optB86b-vdW run on TaNb5 [#12] finished: N(E) within ~0.2 eV of E_F = 1.481 states/eV per atom
MACE-MPA-0 (machine-learned potential) run on Na2AuPO4 [#121] (remark: without LO-TO splitting) finished: top zone-centre optical mode = 910 1/cm
r²SCAN run on L21 ScCu2In, -2% biaxial strain in the (001) plane finished: crystal density = 7.511 g/cm3, mean nearest-neighbor separation = 2.742 Å, shortest In–neighbor distance in the first coordination shell = 2.742 Å, maximum first-shell In–neighbour separation r_max = 2.742 Å, lattice strain Δd/d_0 of the (001) planes = 2.607 %
SevenNet-l3i5 (machine-learned potential) run on NbRh [#123], -0.8% biaxial strain in the (100) plane finished: elastic strain energy = 1.283 meV/atom, half-trace of the in-plane stress tensor (compression negative) = -1.546 GPa
optPBE-vdW run on MgAlAsO [Pca21] finished: E_form = -1.61 eV atom⁻¹
GGA-PBEsol run on Al2CO [P-4m2], +4.5% biaxial strain in the (001) plane, other dimensions held finished: elastic strain energy = 51.55 meV/atom, half-trace of the in-plane stress tensor (compression negative) = 15.24 GPa
GGA-PBEsol run on TiPdAuIn [#216] finished: theoretical energy band gap = 0.00 eV
GGA-PBEsol run on SrBiAsO6 [#149] finished: static dielectric constant = 11.6
GGA-PBEsol run on Ba2Cu3S5 [Cmmm], +1% biaxial strain in the (001) plane finished: maximum first-shell S–neighbour separation r_max = 2.414 Å, lattice strain Δd/d_0 of the (001) planes = -0.636 %
PET-OMat-S (machine-learned potential) run on Y2ZrAl6 [#191] finished: incompressibility = 82 GPa
GGA-PBEsol run on TiWSSe3 [#156] (remark: doubtful: it includes the strain energy of another functional's geometry) finished: E_form = -0.85 eV atom⁻¹
EV93 run on ordered Mg0.25Zn0.75O [#65] finished: theoretical energy band gap = 1.59 eV [experimental value: Mg0.25Zn0.75O (alloy, P63mc): band gap 3.83 eV (film, optical absorption)]
LDA run on GaBrI2 [#8] finished: incompressibility = 13 GPa
GGA-PBEsol run on Y3FeSb [#221] (remark: doubtful) finished: lowest ω_opt(Γ) (< 0 if imaginary) = 71.64 1/cm
MACE-MPA-0+D3(BJ) (machine-learned potential) run on Na2La4Ta2S11O [#1] finished: isotropic shear modulus μ (Hill approximation) = 26.30 GPa, VRH Young's modulus = 68.99 GPa, highest zone-center phonon frequency of the computed cell = 657.3 1/cm, formation energy referenced to the P21/c phases of NaLa2TaO6 and NaLa2TaS6 = 17.04 meV/atom, Poisson's ratio ν_H in the Hill approximation = 0.311, speed of sound (longitudinal, polycrystalline) = 4.354 km/s
r²SCAN run on Hf2InN [R-3m] finished: lowest ω_opt(Γ) (< 0 if imaginary) = 83.15 1/cm
r²SCAN run on TaCuGeSi [#129] finished: E_form = -0.24 eV atom⁻¹
GGA-PBEsol run on NaMgAsO4 [#82], at 20 GPa finished: V/N = 11.1 A^3/atom
HSE run on InBiO4 [#13] finished: theoretical energy band gap = 1.12 eV
PBEsol+DMFT run on antiperovskite ZnCo3N finished: largest paramagnetic-state d-shell local moment at long times = 0.622 μB, maximum instantaneous local moment of a d shell = 1.512 μB, quasiparticle mass enhancement factor m*/m_b = 2.365
HSE run on Sc2InSb [R-3m] finished: incompressibility = 61 GPa
rev-vdW-DF2 run on NiSn2Pb2 [#71] finished: N(E) within ~0.4 eV of E_F = 0.536 states/eV per atom
GGA-PBEsol run on LN-type ZnSnO3, +2% biaxial strain in the (11-20) plane (remark: doubtful) finished: static dielectric constant = 17.9
WC run on ordered BaZn0.5Cd0.5 [#123] finished: V/N = 33.7 A^3/atom
GGA-PBEsol run on Ba4Bi3SbO10 [#1] finished: V/N = 18.1 A^3/atom
LDA run on TaNb2Au6Ga3 [#65] finished: N(E) within ~0.4 eV of E_F = 0.532 states/eV per atom
HSE run on SrScGa [P4/nmm], on the lattice of SrScSn finished: theoretical energy band gap = 0.00 eV
r²SCAN run on anatase TiO2 [I41/amd] (remark: doubtful: two programs disagree under PBEsol) finished: phonon thermal conductivity perpendicular to the c-axis at 300 K = 11.80 W/m·K, directionally averaged lattice thermal conductivity at 300 K without isotope scattering = 10.28 W/m·K [experimental value: TiO2 (I41/amd): thermal conductivity 13.9 W/(m K) (film, 345 nm, in the basal plane, 295 K, beam-offset time-domain thermoreflectance)]
r²SCAN run on Zr6MnFe2Rh3 [#65] finished: crystal density = 8.367 g/cm3, mean nearest-neighbor separation = 2.778 Å, lattice constant a = 4.578 Å, lattice constant b = 13.72 Å, length of lattice vector c = 6.462 Å, average distance d_avg from Mn to the 8 nearest atoms = 2.763 Å
HSE run on Y2ScZn [#99] finished: theoretical energy band gap = 0.00 eV
HSE run on ordered PbCdSe0.5S0.5Te [#6] finished: V/N = 28.1 A^3/atom
HSE run on WRu3Si4 [#146], +0.75% shear strain between [11-20] and [1-100] finished: theoretical energy band gap = 0.00 eV